Within r²SCAN, HfMn2Si2 in I4/mmm is found to have a maximum magnetic moment on an individual atom of 2.26 Bohr magnetons, a magnetisation μ_0M of 0.71 T, a modulus of the electron spin polarization P(E_F) of 10 % and a ferromagnetic stabilization energy relative to the lowest competing magnetic order of 21 meV per magnetic atom.
YSc3Ge in I4/mmm was studied in r²SCAN, where its maximum magnetic moment on an individual atom equals 0.05 Bohr magnetons, its magnetisation μ_0M equals 0.03 T, its modulus of the electron spin polarization P(E_F) equals 25 % and its ferromagnetic stabilization energy relative to the lowest competing magnetic order equals 0.0 meV per magnetic atom.
full-Heusler Rh2MnSb in Fm-3m was studied in r²SCAN, where its maximum magnetic moment on an individual atom equals 4.08 Bohr magnetons, its magnetisation μ_0M equals 1.04 T, its modulus of the electron spin polarization P(E_F) equals 26 % and its ferromagnetic stabilization energy relative to the lowest competing magnetic order equals 13 meV per magnetic atom.
Within r²SCAN, RhCu2 in I4/mmm (remark: the magnetic order is undecided) is found to have a maximum magnetic moment on an individual atom of 0.58 Bohr magnetons, a magnetisation μ_0M of 0.19 T, a modulus of the electron spin polarization P(E_F) of 44 % and a ferromagnetic stabilization energy relative to the lowest competing magnetic order of 1 meV per magnetic atom.
Within r2SCAN+U, CsCrVF6 in Imma is found to have a maximum magnetic moment on an individual atom of 2.50 Bohr magnetons, a magnetisation μ_0M of 0.49 T, a modulus of the electron spin polarization P(E_F) of 100 % and a ferromagnetic stabilization energy relative to the lowest competing magnetic order of 5 meV per magnetic atom.
CsMoCl4 in Cmcm was studied in r2SCAN+U, where its maximum magnetic moment on an individual atom equals 2.12 Bohr magnetons, its magnetisation μ_0M equals 0.00 T and its ferromagnetic stabilization energy relative to the lowest competing magnetic order equals -40 meV per magnetic atom.
Within r2SCAN+U, Co3TeCl4 in I212121 is found to have a maximum magnetic moment on an individual atom of 2.55 Bohr magnetons, a magnetisation μ_0M of 0.00 T and a ferromagnetic stabilization energy relative to the lowest competing magnetic order of -44 meV per magnetic atom.
Li2ReIrB2 in Fdd2 was studied in r²SCAN, where its maximum magnetic moment on an individual atom equals 0.16 Bohr magnetons, its magnetisation μ_0M equals 0.05 T, its modulus of the electron spin polarization P(E_F) equals 0.0 % and its ferromagnetic stabilization energy relative to the lowest competing magnetic order equals 3 meV per magnetic atom.
Within r²SCAN, CoMnS2 in R3m is found to have a maximum magnetic moment on an individual atom of 4.02 Bohr magnetons, a magnetisation μ_0M of 0.00 T and a ferromagnetic stabilization energy relative to the lowest competing magnetic order of -235 meV per magnetic atom.
Within r2SCAN+rVV10, K2Fe3CuAs4 in Ibam is found to have a maximum magnetic moment on an individual atom of 2.93 Bohr magnetons, a magnetisation μ_0M of 0.17 T, a modulus of the electron spin polarization P(E_F) of 97 % and a ferromagnetic stabilization energy relative to the lowest competing magnetic order of -289 meV per magnetic atom.
AgVCl6 in C2/c was studied in r2SCAN+rVV10, where its maximum magnetic moment on an individual atom equals 0.83 Bohr magnetons and its magnetisation μ_0M equals 0.00 T.
Mg2MnO3 in C2/m was studied in r2SCAN+U, where its maximum magnetic moment on an individual atom equals 4.23 Bohr magnetons, its magnetisation μ_0M equals 0.00 T and its ferromagnetic stabilization energy relative to the lowest competing magnetic order equals -37 meV per magnetic atom.
Within GGA-PBE, NiFe2F8 in Immm is found to have a maximum magnetic moment on an individual atom of 3.80 Bohr magnetons and a magnetisation μ_0M of 0.00 T.
FeO in I41md was studied in r2SCAN+U, where its maximum magnetic moment on an individual atom equals 3.48 Bohr magnetons, its magnetisation μ_0M equals 0.00 T and its ferromagnetic stabilization energy relative to the lowest competing magnetic order equals -11 meV per magnetic atom. Experimentally, FeO (Fm-3m) has an ordered moment of 4.03 μB (for Fe, for the composition Fe₀.₉₉O, at 8 K, by neutron diffraction, on a powder).
Within r²SCAN, TlVCl3 in P63/mmc is found to have a maximum magnetic moment on an individual atom of 2.37 Bohr magnetons, a magnetisation μ_0M of 0.00 T and a ferromagnetic stabilization energy relative to the lowest competing magnetic order of -153 meV per magnetic atom.
Within r2SCAN+U+rVV10, CrO(OH) in Cmc21 is found to have a maximum magnetic moment on an individual atom of 2.46 Bohr magnetons, a magnetisation μ_0M of 0.00 T and a ferromagnetic stabilization energy relative to the lowest competing magnetic order of -1 meV per magnetic atom.
Within r2SCAN+rVV10, EuSiF6 in R-3m (remark: the magnetic order is undecided) is found to have a maximum magnetic moment on an individual atom of 6.86 Bohr magnetons, a magnetisation μ_0M of 0.89 T and a ferromagnetic stabilization energy relative to the lowest competing magnetic order of 0.0 meV per magnetic atom.
Heusler Ni2MnSb in Fm-3m was studied in r²SCAN, where its maximum magnetic moment on an individual atom equals 3.86 Bohr magnetons, its magnetisation μ_0M equals 0.92 T, its modulus of the electron spin polarization P(E_F) equals 20 % and its ferromagnetic stabilization energy relative to the lowest competing magnetic order equals 8 meV per magnetic atom. Measurements on it find a saturation moment per atom of 0.88 μB (L2_1).
Within r2SCAN+U, Mg4Ni3O5(OH)2F2 in P3m1 is found to have a maximum magnetic moment on an individual atom of 1.68 Bohr magnetons, a magnetisation μ_0M of 0.00 T and a modulus of the electron spin polarization P(E_F) of 34 %.
Within r²SCAN, BaSrMo2O6 in P4/mmm is found to have a maximum magnetic moment on an individual atom of 0.78 Bohr magnetons, a magnetisation μ_0M of 0.00 T, a modulus of the electron spin polarization P(E_F) of 0.0 % and a ferromagnetic stabilization energy relative to the lowest competing magnetic order of -112 meV per magnetic atom.
Within r²SCAN, EuZr(BO3)2 in R-3c (remark: the magnetic order is undecided) is found to have a maximum magnetic moment on an individual atom of 6.76 Bohr magnetons, a magnetisation μ_0M of 0.67 T and a ferromagnetic stabilization energy relative to the lowest competing magnetic order of 0.0 meV per magnetic atom.
Ba2UTiO6 in I4/mmm was studied in r2SCAN+U, where its maximum magnetic moment on an individual atom equals 0.88 Bohr magnetons, its magnetisation μ_0M equals 0.00 T and its ferromagnetic stabilization energy relative to the lowest competing magnetic order equals -2 meV per magnetic atom.
Within r2SCAN+rVV10, TiGeSe3 in P-1 is found to have a maximum magnetic moment on an individual atom of 0.65 Bohr magnetons, a magnetisation μ_0M of 0.00 T and a ferromagnetic stabilization energy relative to the lowest competing magnetic order of -43.7 meV per magnetic atom.
Within r²SCAN, LiVPd2 in I4/mmm is found to have a maximum magnetic moment on an individual atom of 2.01 Bohr magnetons, a magnetisation μ_0M of 0.00 T, a modulus of the electron spin polarization P(E_F) of 0.0 % and a ferromagnetic stabilization energy relative to the lowest competing magnetic order of -24.1 meV per magnetic atom.
Within r²SCAN, CsMo2F7 in P4/mmm is found to have a maximum magnetic moment on an individual atom of 1.62 Bohr magnetons, a magnetisation μ_0M of 0.00 T and a ferromagnetic stabilization energy relative to the lowest competing magnetic order of -128 meV per magnetic atom.
LiCrGeO4 in Cmcm was studied in r2SCAN+U, where its maximum magnetic moment on an individual atom equals 2.42 Bohr magnetons, its magnetisation μ_0M equals 0.00 T and its ferromagnetic stabilization energy relative to the lowest competing magnetic order equals -10 meV per magnetic atom.
Zr4CoP in I422 was studied in r²SCAN, where its maximum magnetic moment on an individual atom equals 1.31 Bohr magnetons, its magnetisation μ_0M equals 0.00 T, its modulus of the electron spin polarization P(E_F) equals 0.0 % and its ferromagnetic stabilization energy relative to the lowest competing magnetic order equals -109.5 meV per magnetic atom.
Mn2Co4SnSb in P4/mmm was studied in GGA-PBE, where its maximum magnetic moment on an individual atom equals 3.31 Bohr magnetons, its magnetisation μ_0M equals 1.19 T, its modulus of the electron spin polarization P(E_F) equals 100 % and its ferromagnetic stabilization energy relative to the lowest competing magnetic order equals 89 meV per magnetic atom. Experiment gives Co2MnSn0.5Sb0.5 (alloy, Fm-3m) a saturation moment per atom of 1.315 μB (5 K, SQUID).
Within r²SCAN, NaFeSiF7 in Imma is found to have a maximum magnetic moment on an individual atom of 3.36 Bohr magnetons, a magnetisation μ_0M of 0.00 T and a ferromagnetic stabilization energy relative to the lowest competing magnetic order of -28 meV per magnetic atom.
Within r²SCAN, KNiCoSe2 in C222 is found to have a maximum magnetic moment on an individual atom of 2.12 Bohr magnetons, a magnetisation μ_0M of 0.00 T, a modulus of the electron spin polarization P(E_F) of 0.0 % and a ferromagnetic stabilization energy relative to the lowest competing magnetic order of -19 meV per magnetic atom.
Within r²SCAN, Cu2HfO4 in I41/a is found to have a maximum magnetic moment on an individual atom of 0.62 Bohr magnetons, a magnetisation μ_0M of 0.00 T and a ferromagnetic stabilization energy relative to the lowest competing magnetic order of -1 meV per magnetic atom.
Within r2SCAN+U, CsCoF4 in P-62m is found to have a maximum magnetic moment on an individual atom of 3.08 Bohr magnetons, a magnetisation μ_0M of 0.00 T and a ferromagnetic stabilization energy relative to the lowest competing magnetic order of -94 meV per magnetic atom.